First-principles data

crystal, space group, case, theory, remark, result, experiment
LuSe2, Immm, -, "r2SCAN, from the optical spectrum", -, free-carrier plasma energy 4.22 eV, -
monoclinic YInBi2, No. 11, -, r2SCAN+rVV10, -, magnetization M 0.00 Bohr magnetons per atom, -
BeSc2Se4, Pnma, -, r²SCAN, -, modulus of rigidity (G) 35 GPa; Young's modulus 90 GPa, -
orthorhombic KBiTi2O6, No. 28, -, r²SCAN, -, volume per atom 12.9 Å3/atom, -
orthorhombic MgP4Te, No. 31, -, r2SCAN+rVV10, -, enthalpy of formation -0.28 eV/atom, -
PtTe, P63/mmc, -, PBEsol, -, K0 138 GPa, -
monoclinic Fe5O6, No. 14, -, r2SCAN+U, -, "site magnetic moment (max.) 3.90 Bohr magnetons; Js 0.00 T; lowest energy among non-FM spin configurations, referenced to FM -97 meV per magnetic atom", -
monoclinic TiRu2O6, No. 14, -, "r2SCAN, by a search for non-collinear orders", -, total magnetic moment allowing for noncollinear order 0.00 μB per formula unit, -
orthorhombic Sn2GeTe3, No. 36, -, r2SCAN+rVV10, -, enthalpy of formation -0.17 eV/atom, -
rhombohedral ZnSi8S, No. 160, temperature: 300, Boltzmann equation in the hybrid HSE06, -, "directionally averaged HSE06 κL at room temperature 19.2 W/m-K; phonon thermal conductivity κph in the direction where it is lowest, from the Boltzmann equation with HSE06 at room temperature 8.25 W/m-K; κL anisotropy (max/min) at room temperature from the HSE06 phonon BTE 3.00; mean relative phonon linewidth at room temperature (BTE, HSE06) 0.80 %; proportion of lattice thermal conductivity due to interband phonon tunnelling at room temperature (Boltzmann transport, HSE06) 0.86 %", -
Si14CP12H4, Cm, -, r²SCAN, without LO-TO splitting, top zone-centre optical mode 3154 cm^-1, -
Li3Sm3Te2O12, Ia-3d, -, r2SCANh, -, enthalpy of formation -2.56 eV/atom, -
trigonal LiGa3N3H(11-20) slab, No. 156, -, r²SCAN, -, γ_surf 1.71 J/m2, -
orthorhombic BaCN2, No. 62, -, r2SCAN+rVV10, -, enthalpy of formation -0.97 eV/atom, "BaCN2 (phase not stated): formation enthalpy = -63.6 kcal/mol, or -0.689 eV/atom (298 K)"
orthorhombic GeAs2S, No. 31, -, HSE06, -, calculated Eg 0.95 eV, -
Cd2ZnBe7Te10, P-4m2, -, r2SCAN+rVV10, -, enthalpy of formation -0.44 eV/atom, -
rhombohedral Cs2Au5In8, No. 166, -, r²SCAN, -, calculated density 8.19 g cm⁻³; energy relative to competing phases 31 meV/atom; E_coh 2.82 eV/atom; D(EF) 0.29 per eV per atom, -
trigonal RuTe2, No. 162, temperature: 300, r²SCAN, -, "lattice thermal conductivity along the most conductive direction at room temperature (BTE, r2SCAN) 10.47 W/m-K; isotropic average of the lattice thermal conductivity tensor at room temperature without isotopic disorder (phonon Boltzmann equation, r2SCAN meta-GGA) 9.48 W/m-K; four-phonon scattering rate of heat-carrying phonons normalized to their total rate at room temperature (Boltzmann equation, r2SCAN functional) 5.4 %; thermal-conductivity-weighted median phonon mean free path at room temperature from r2SCAN BTE calculations 39.8 nm; lattice thermal conductivity along the a axis at room temperature from the Boltzmann transport equation with r2SCAN 8.02 W/m-K; lattice thermal cond. κ_latt ∥ b (T = 300 K, r2SCAN, Boltzmann eq.) 8.02 W/m-K", -
SrC2, Cmce, -, r²SCAN, -, enthalpy of formation -0.14 eV/atom, "SrC2 (tetragonal, I4/mmm): formation enthalpy = -84.5 kJ/mol (298 K)"
rhombohedral NbW3, No. 166, -, r²SCAN, -, modulus of rigidity (G) 123 GPa; Young's modulus 321 GPa, -
trigonal YAlN2, No. 152, -, HSE06, without LO-TO splitting, top zone-centre optical mode 864 cm^-1, -
rhombohedral CaSc7O4, No. 160, -, r²SCAN, -, volume per atom 16.0 Å3/atom, -
hexagonal ZrN, No. 194, -, r²SCAN, -, intrinsic (phonon-limited) resistivity along the easy transport direction at room temperature 18.28 uOhm cm; resistivity anisotropy ρ_max/ρ_min 2.63; ρph(77 K) from Ziman's formula with r2SCAN 2.13 uOhm cm; temperature coefficient of the phonon-limited resistivity at room temperature in r2SCAN 0.458 % per K; Drude momentum relaxation time at room temperature calculated with r²SCAN 29.0 fs; r2SCAN plasma frequency 2.33 eV, "ZrN (Fm-3m): plasma energy = 8.07 eV (at room temperature, by spectroscopic ellipsometry, on an epitaxial film)"
hexagonal ordered Hf0.5Zr0.5N, No. 194, -, r²SCAN, -, calculated density 10.40 g cm⁻³; energy relative to competing phases -34 meV/atom; E_coh 7.38 eV/atom; D(EF) 0.06 per eV per atom, -
tetragonal CaGeO3(110) slab, No. 88, -, r²SCAN, -, γ_surf 1.47 J/m2, -
triclinic ZnAl3GeN5, No. 1, -, r²SCAN, -, volume per atom 10.8 Å3/atom, -
rhombohedral LuScSbAs, No. 160, -, r2SCAN+rVV10, -, calculated Eg 0.00 eV, -
rhombohedral Y4N3Br, No. 166, -, r2SCAN+rVV10, the magnetic order is undecided, magnetization M 0.09 Bohr magnetons per atom, -
HgIn2Te4, R3, -, r2SCAN+rVV10, -, K0 23 GPa, "HgIn2Te4 (defect stannite, I-42m): bulk modulus = 29.9 GPa (single crystal, ultrasonic pulse superposition)"
monoclinic MgMo2O7, No. 14, -, G0W0 from r2SCAN (with r2SCAN's spin-orbit coupling added), -, "calculated min. direct gap (G0W0, incl. SOC) 6.68 eV; calculated G0W0+SOC direct–fundamental gap difference 0.00 eV", -
orthorhombic Ac2HPO2, No. 57, -, r2SCAN+D4, -, calculated density 7.46 g cm⁻³, -
hexagonal ordered Ta0.5Nb0.5N(12-30) slab, No. 174, -, r²SCAN, -, γ_surf 3.01 J/m2, -